Formula, Symmetry, Case, Functional, Remark, Result, expt.
MgLa2TiO6, R-3, -, PET-OMat-S (machine-learned potential), -, atomic volume 12.4 A^3/atom, MgLa2TiO6 (P21/c): volume = 12.10 Å³/atom (diffraction)
Al2O3, -, "(0001) slab, ~9 Å thick, outermost Al replaced by V", GGA-PBEsol, -, mean distance to the closest neighbouring atom 1.836 angstrom; geometric thickness (center to center of the outermost atoms) 7.601 angstrom; nearest-neighbour separation between a substitutional atom and the host film 1.794 angstrom, -
CuCrS2(11-20), R3m, 5.2 Å thick, GGA-PBEsol, -, mean distance to the closest neighbouring atom 2.231 angstrom; z_max − z_min of the slab's atomic positions 3.691 angstrom; shortest interatomic distance d_min 2.173 angstrom, -
SnSb2Te4, -, 2D form, GGA-PBEsol, -, VBM depth below vacuum 4.87 eV, -
Mg2Zn3S5, Cm, "neutral Mg-on-Zn antisite (site 3 of 3), 30-atom cell", LAK, -, calculated largest gap near E_F 3.560 eV; calculated E_LUMO − E_HOMO 3.560 eV, -
rock-salt GdN(001), -, 4.9 Å thick, DFT-LDA, -, net magnetization 3.50 μB/atom, -
CsICl2, R-3m, "sulfur replacing iodine (S_I), sublattice concentration 1/8", PBE0, -, calculated E_LUMO − E_HOMO 2.215 eV; net spin magnetic moment per cell 1 μB; largest atomic spin magnetic moment 0.484 μB, -
Ga2TeSe, R3m, "2D form, thickness 1 layer", DFT-LDA, -, energy of cleavage 0.16 J m⁻², -
Si3Ge2Sn, P3m1, "B substituting for Si (next to 3 Si and 1 Sn), 1 in 12", GGA-PBE, -, unit-cell edge length a 3.977 angstrom; unit-cell edge length c 10.03 angstrom; mean dopant-site bond length (CN = 4) 2.207 angstrom; atomic volume change ΔΩ/Ω_0 -4.176 %, -
double perovskite LiLa2RuO6(010), -, 11.6 Å thick, r2SCAN+D3(BJ)-ATM, not the ground state, electron affinity 4.45 eV, -
Mg2CdZn3S6, P3m1, "neutral sulfur vacancy (V_S) (site 2 of 6), 36-atom supercell, elemental reference states", PET-OMat-S (machine-learned potential), -, defect formation enthalpy ΔH_f 3.79 eV, -
PbCrO4, Cmmm, -, GGA-PBEsol, -, N(E) within ~0.2 eV of E_F 0.409 states/eV per atom; spin polarisation near the Fermi level 98.01 %; largest atomic spin magnetic moment 1.935 μB, -
SrPd3O4, Pm-3n, "nitrogen replacing oxygen (N_O), sublattice concentration 1/16", r²SCAN, -, N(E) within ~0.4 eV of E_F 0.284 states/eV per atom, -
Pd2BiSb, P-6m2, "neutral Sb-on-Pd antisite, 32-atom cell", GGA-PBE, -, average displacement of first-nearest-neighbor atoms away from the defect site 0.133 angstrom; largest atomic shift in the host crystal 0.200 angstrom, -
Ta2VC3, I4/mmm, -, GGA-PBEsol, -, N(E) within ~0.2 eV of E_F 0.392 states/eV per atom, -
In2AlAs3(100), I-4m2, 4.3 Å thick, PBE0@PBE, -, electron affinity 3.04 eV, -
Si2SnGe, P31m, -, GGA-PBE, -, calculated energy band gap 0.27 eV, -
rock-salt AgBr, Fm-3m, -, GGA-PBEsol, -, atomic volume 22.8 A^3/atom, volume = 24.07 Å³/atom (diffraction)
MgCdZn2Te4, P-4m2, "neutral magnesium vacancy (V_Mg), 32-atom simulation cell", GGA-PBE, -, average displacement of first-nearest-neighbor atoms away from the defect site -0.158 angstrom; largest atomic shift in the host crystal 0.158 angstrom, -
WMoS3Te, P3m1, -, rev-vdW-DF2, -, calculated largest gap near E_F 0.564 eV; calculated E_LUMO − E_HOMO 0.564 eV, -
Mg4ZnO5, C2/m, -, GGA-PBEsol, -, unit-cell edge length a 9.900 angstrom; unit-cell parameter b 2.989 angstrom; unit-cell edge length c 7.312 angstrom; density ρ 4.280 g/cm3; mean distance to the closest neighbouring atom 2.102 angstrom; cell angle beta (conventional cell) 119.5 degrees, -
Zn2SnSiO6, R-3, -, rigid-ion Morse (force field), -, c44 39.63 GPa; maximum phonon frequency at Γ (simulation cell) 857.0 cm^-1; Poisson's ratio from the Hill-averaged bulk and shear moduli 0.336; polycrystalline longitudinal sound velocity 5.490 km s⁻¹; polycrystalline transverse sound velocity 2.727 km s⁻¹; θ_D from elastic constants 418.5 K, -
SnPtS2Se2, P-3m1, -, DFT-LDA, -, N(E) within ~0.4 eV of E_F 0.167 states/eV per atom, -
TaNbSi4, P2, -, GGA-PBEsol, -, N(E) within ~0.4 eV of E_F 0.306 states/eV per atom, -